formula	symmetry	functional	remark	mean atomic volume [Å³ per atom]	lab value
monoclinic CuLaCaTe3	P21/m, no. 11	DFT-PBEsol	-	30.3	-
tetragonal ZnGdAsO	P4/nmm, no. 129	PET-OMat-S (machine-learned potential)	-	18.0	-
rhombohedral ordered Cd0.4Hg0.6S0.4Te0.6	R3m, no. 160	Stillinger-Weber (force field)	-	29.9	-
CaLa2Ag2Al7	R3m	PET-OMAD-S (machine-learned potential)	-	20.3	-
monoclinic ordered CsUHf0.5Ti0.5Te5	P2/m, no. 10	DFT-r2SCAN	-	35.7	-
triclinic Sb6Se4S2Te3	P-1, no. 2	rev-vdW-DF2	-	28.3	-
tetragonal YLaSb	P4/nmm, no. 129	DFT-PBEsol	-	30.0	-
HgInTeI	P3m1	r²SCAN+rVV10	-	36.4	-
Bi2Se2Te	C2/m	PET-OMat-S+D3(BJ) (machine-learned potential)	-	30.1	Bi2Se2Te (R-3m): volume = 29.43 Å³/atom (diffraction)
hexagonal Zn4Sc3Si2	P-62m, no. 189	DFT-r2SCAN	-	16.4	-
hexagonal AlCuTi	P-6m2, no. 187	EAM (force field)	doubtful: it relaxed to a cell whose proportions differ from the given one's by over 8%	15.6	-
Pd3Ag2Sn	Cmmm	PET-OMat-S (machine-learned potential)	-	17.0	-
YHf5N6	C2/m	DFT-PBEsol	-	11.8	-
orthorhombic magnesium orthostannate	Pbam, no. 55	DFT-r2SCAN	-	11.1	-
Co4SiGe3	Cm	DFT (LDA)	-	12.2	-
trigonal Pd6BC	P312, no. 149	DFT-PBEsol	-	12.9	-